* AlPtCoMn in #216, neutral Al vacancy, 32-atom host supercell: DFT (PBEsol) DOS within ~0.4 eV of E$_F$ 0.400 states/eV per atom, net spin magnetisation per cell 37.12 Bohr magnetons, maximum atom-resolved spin moment 3.254 Bohr magnetons
* Heusler InCu$_2$Y(110) in #225, slab thickness = 9.2 Å: r2SCAN meta-GGA (remark: doubtful: the cells may differ in a second way, such as a distortion that only some of them made, so their differences needn't come from the stated change) surface energy 1.3 J/m2
* Cu$_5$Co$_4$ in #139: DFT (PBEsol) magnetization M 0.7 μB/atom
* FeNi6 in R-3: MACE-MPA-0 (machine-learned potential) shear modulus (VRH average) 93.17 GPa, VRH-averaged elastic modulus E 242.4 GPa, elastic stiffness coefficient c$_{11}$ 358.2 GPa, elastic stiffness coefficient c$_{12}$ 140.9 GPa, elastic stiffness coefficient c$_{13}$ 113.3 GPa, elastic stiffness coefficient c$_{33}$ 377.1 GPa
* MgScS2 in R-3m, (10-10) surface, 10.4 Å film: HSEsol (remark: doubtful: it includes the strain energy of another functional's geometry) surface energy 1.0 J/m2
* AlBiO$_3$ in #99, Hg on the Al site, 1-in-8 replacement: DFT (PBEsol) (remark: doubtful) net spin magnetisation per cell 0.442 Bohr magnetons, maximum atom-resolved spin moment 0.036 Bohr magnetons
* UFe2P2 in P4/nmm: DFT (PBEsol) cell parameter a 3.862 Å, lattice parameter c 8.814 Å
* AlGdO$_3$ perovskite in #62, As on the Al site, 1-in-8 replacement: r2SCAN meta-GGA (remark: doubtful) theoretical widest gap in the density of states around E$_F$ 2.757 eV; vs experiment: undoped AlGdO3 (Pnma): optical gap 7.08 eV (host exciton energy)
* ScK$_2$SbTe$_4$ in #10: DFT (PBEsol) compression modulus 31 GPa
* Bi$_2$SnAu$_2$ in #11: OFR2 (remark: doubtful) DOS within ~0.2 eV of E$_F$ 0.369 states/eV per atom
* CdI2-type HfTe$_2$, Nb on the Hf site, 1-in-9 replacement: SOGGA DOS within ~0.4 eV of E$_F$ 0.364 states/eV per atom
* InGaS2 in C2/c, (100) surface, 11.7 Å film: DFT-LDA (remark: doubtful: it includes the strain energy of another functional's geometry) surface energy 0.2 J/m2
* TlHg$_2$CsSe$_4$ in #23: vdW-DF2 (remark: doubtful: it includes the strain energy of another functional's geometry) formation enthalpy -0.4 eV/atom
* Ba2OsInO6 in Fm-3m, Sr substituting for Ba, 1 in 8: DFT (PBEsol) (remark: not the ground state) net spin magnetisation per cell 12 Bohr magnetons, maximum atom-resolved spin moment 1.482 Bohr magnetons
* Ca2Ni3CuSi2 in P3m1: r2SCAN meta-GGA DOS within ~0.4 eV of E$_F$ 0.478 states/eV per atom
* VNbO$_5$ in #62, Cd on the vanadium site, 1-in-4 replacement: HSE06 hybrid DFT (remark: doubtful) theoretical widest gap in the density of states around E$_F$ 1.632 eV
* Sc$_5$SiS$_4$ in #87: r2SCAN meta-GGA cell parameter a 8.341 Å, lattice parameter c 5.259 Å
* YbB$_{12}$(001) in #225, slab thickness = 7.5 Å: TASK work function φ 4.8 eV; vs experiment: YbB12 (phase not stated): work function 4.2 eV (compact sample, effective value at 1900 K, thermionic emission)
* Mo$_2$TiZrC$_4$(010) in #12, slab thickness = 7.7 Å: r2SCAN meta-GGA DOS within ~0.2 eV of E$_F$ 0.558 states/eV per atom
* Cu$_3$Ag$_3$RuCo in #10: MACE-MPA-0 (machine-learned potential) V/N 15 Å3/atom
* ZnCdMg$_2$O$_4$ in #6: WC theoretical widest gap in the density of states around E$_F$ 1.181 eV, theoretical E$_{gap}$ (HOMO-LUMO) 1.181 eV
* Li2Ba2ZrS5 in C2/m, (010) surface, 8.0 Å film: rVV10 ionization potential (IP) 5.0 eV
* NaAg2Cl3 in I4/mmm, (100) surface, 3.9 Å film: HSE06 hybrid DFT surface energy 0.2 J/m2
* MnCaF$_5$ in #15, Zn on the Mn site, 1-in-4 replacement: r2SCAN meta-GGA (remark: not the ground state) net spin magnetisation per cell 11 Bohr magnetons, maximum atom-resolved spin moment 3.158 Bohr magnetons
* HgMnK$_2$Cl$_6$(110) in #2, slab thickness = 3.6 Å: r2SCAN+rVV10 (remark: not the ground state; doubtful: it includes the strain energy of another functional's geometry) surface energy 0.2 J/m2
* Ti$_3$CAsN in #164, neutral N on the As site, 48-atom simulation cell, with respect to the elemental phases: MACE-MPA-0 (machine-learned potential) defect formation energy 0.7 eV
* NbTa$_2$SiC$_4$ in #156: r2SCAN meta-GGA cell parameter a 3.296 Å, lattice parameter c 11.21 Å, ρ 8.364 g/cm^3, mean nearest-neighbor separation 2.009 Å, shortest interatomic distance 1.916 Å
* Ga$_2$Zr in #65: r2SCAN meta-GGA cell parameter a 3.984 Å, lattice constant b 12.91 Å, lattice parameter c 4.129 Å; vs experiment: a = 3.994, b = 12.894, c = 4.123 Å (diffraction, on the paper's own axes)
* Cs$_3$TeO$_4$F in #215, neutral Te vacancy, 36-atom simulation cell, with respect to the elemental phases: SevenNet-l3i5 (machine-learned potential) defect formation energy 10.8 eV
* PtPd3In4 in R-3m, neutral Pd vacancy (8-fold site), 32-atom cell: HSE06 hybrid DFT DOS within ~0.4 eV of E$_F$ 0.304 states/eV per atom
* CuPd$_2$Ta(110) in #123, slab thickness = 6.0 Å: r2SCAN meta-GGA surface energy 2.0 J/m2
* PdYGe$_2$ in #11: DFT (PBEsol) DOS within ~0.4 eV of E$_F$ 0.352 states/eV per atom